Simulation summary

According to PBE+D3(BJ), Mg3SeTe2 (space group P3m1) has a formation energy of -0.9 eV atom⁻¹. At the GFN1-xTB (tight binding) level, a two-dimensional structure of ordered MoS1.5Se0.5 (in-plane εxx = εyy = +2.4%) shows a calculated lowest direct bandgap of 1.145 eV. When O6 V2 Zn1 (C2) at ambient pressure is measured, the volume is 11.07 Å³/atom (diffraction). At the r2SCAN meta-GGA level, monoclinic O6 V2 Zn1 (space group C2) (at 20 gigapascals) shows a V/N of 10 Å³/atom. According to DFT-LDA, hexagonal Re1 Se1 Te1 (space group P-6m2) has a density of states within about 0.2 eV of the Fermi energy of 0.924 states/eV per atom and a maximum atom-resolved spin moment of 0.000 Bohr magnetons. At the DFT (PBEsol) level, Hf4Tl3 (space group P6/mmm) shows a mass per unit volume of 14.52 g/cm³, an avg. NN distance rNN of 2.854 angstrom, a unit-cell parameter a of 5.696 angstrom, a cell length c of 5.401 angstrom and an avg. NN distance at the Tl site (12 neighbors) of 3.064 angstrom. According to rev-vdW-DF2, trigonal Nb1 S5 Se3 Sn3 (space group P3m1) has a V/N of 23 Å³/atom. At the rev-vdW-DF2 level, monoclinic Cu1 Ge1 O4 Sn2 (space group Cm) (at 2 gigapascals) shows a magnetic moment of 0.1 μB/atom. According to DFT (PBE), trigonal As1 Ga3 P1 Sb1 (space group P3m1) has a lowest zone-centre optic mode frequency (negative when imaginary) of 45.21 cm⁻¹. At the DFT (PBEsol) level, tetragonal C1 N1 Ti1 Zr1 (space group P4/mmm) (remark: without LO-TO splitting) shows an ω_max(Γ) of 614 cm⁻¹. Experimentally, LaSc3B4O12 (Cc) has a volume of 11.10 Å³/atom (diffraction). According to DFT (PBEsol), β-LaSc3B4O12 (space group R32) has a V/N of 11 Å³/atom. At the LAK level, rhombohedral Ga1 N2 Y1 (space group R-3m) shows a harmonic mean of the directional hole effective masses of 0.736 m0. According to DFT (PBEsol), hexagonal N2 O2 Sc2 W1 (space group P-6m2) has a density of states within about 0.2 eV of the Fermi energy of 0.335 states/eV per atom. Experiment gives unstrained FeB (Pnma) an ordered moment of 1.1 μB (for Fe, 4 K, magnetisation). At the r2SCAN meta-GGA level, B27 FeB (ε_biax = -0.8% in the (001) plane) shows a density of states within about 0.2 eV of the Fermi energy of 0.590 states/eV per atom, a spin polarisation in the vicinity of the Fermi level of -33.40 % and a maximum atom-resolved spin moment of 1.934 Bohr magnetons. According to r2SCAN meta-GGA, monoclinic Ca3 Co1 O8 Si2 (space group C2/c) has a maximum atom-resolved spin moment of 2.720 Bohr magnetons. According to GFN1-xTB (tight binding), rutile TiO2 (space group P42/mnm) (+2.25% biaxial strain in the (001) plane) has a strain energy of 6.348 meV per atom and a half-trace of the in-plane stress tensor (compression negative) of 4.644 GPa. At the DFT (PBE) level, TlNbC2 (space group P63mc) shows a bulk modulus K of 102 GPa. At the DFT (PBEsol) level, monoclinic Ge2 Ni1 Ru1 (space group P21/m) (ε_biax = -1.2% in the (001) plane) shows a unit-cell parameter a of 5.591 angstrom, a cell parameter along the b axis of 3.066 angstrom, a cell length c of 6.399 angstrom, a mass per unit volume of 9.234 g/cm³, an avg. NN distance rNN of 2.386 angstrom and a minimum distance from Ni to its nearest neighbors of 2.363 angstrom. At the HSE06@PBE level, a two-dimensional structure of ordered Hf0.5Zr0.5S2 shows an electron affinity (EA) of 4.8 eV. According to LDA+U, CdZnSeS (space group Pmm2) (-2% biaxial strain in the (001) plane) has a strain energy of 3.974 meV per atom and a half-trace of the in-plane stress tensor (compression negative) of -1.426 GPa. According to PET-OMat-S+D3(BJ) (machine-learned potential), In2Ga2Se3Te (space group P3m1) (+0.5% biaxial strain in the (0001) plane) has a V/N of 28 Å³/atom. At the DFT (PBEsol) level, rhombohedral As2 B5 P3 (space group R3m) (ε = +3% along [0001], all other strain components zero) shows an avg. NN distance rNN of 2.002 angstrom, a minimum distance from P to its nearest neighbors of 1.986 angstrom and a longest center-to-vertex distance in the P coordination polyhedron of 2.007 angstrom. At the PET-MAD-S 1.6 (machine-learned potential) level, trigonal ordered Sn0.25Si0.75C (space group P3m1) (ε_biax = +0.75% in the (0001) plane) shows a V/N of 12 Å³/atom. At the PW91 level, trigonal Cd4 Mg1 S6 Zn1 (space group P3m1) (ε_biax = +2.4% in the (10-10) plane) shows a calculated lowest direct bandgap of 1.165 eV. According to DFT (PBEsol), LiMnRhO4 (space group Imma) (+1% uniaxial strain along [100]) has a V/N of 10 Å³/atom. At the rev-vdW-DF2 level, diamond-structure Pb (space group Fd-3m) shows a density of states within about 0.2 eV of the Fermi energy of 0.296 states/eV per atom and an average Fermi velocity of 7.786 10⁵ m/s. According to WC, cubic Te (space group Pm-3m) (ε_biax = +2% in the (001) plane) has a density of states within about 0.2 eV of the Fermi energy of 0.572 states/eV per atom and an average Fermi velocity of 15.23 10⁵ m/s. According to PBEsol+D3, trigonal ordered Mg0.5Zn0.5O (space group P-3m1) has a formation energy of -2.3 eV atom⁻¹. At the optB88-vdW level, orthorhombic Cr1 N4 V1 W2 (space group Pmm2) (uniaxially strained by -1% along [100]) shows a calculated VBM–CBM gap of 0.0 eV. At the PBE+U level, monoclinic As2 Mn1 O10 Ti2 (space group P21/c) shows a maximum atom-resolved spin moment of 4.610 Bohr magnetons. At the MACE-MPA-0 (machine-learned potential) level, rhombohedral Ag1 Zn1 (space group R-3m) (remark: doubtful) shows an energy per atom referenced to the P4/mmm structure of 8.50 meV per atom. According to r2SCANh, orthorhombic Ge2 Pb1 Te3 (space group Immm) has a calculated lowest direct bandgap of 0.911 eV. Experimentally, unstrained PbTiO3 (P4mm) has a volume of 12.63 Å³/atom (diffraction). According to r2SCAN meta-GGA, tetragonal PbTiO3 (space group P4mm) (uniaxially strained by +3.6% along [001]) (remark: doubtful: it relaxed to a cell whose proportions differ from the given one's by over 8%) has a V/N of 13 Å³/atom.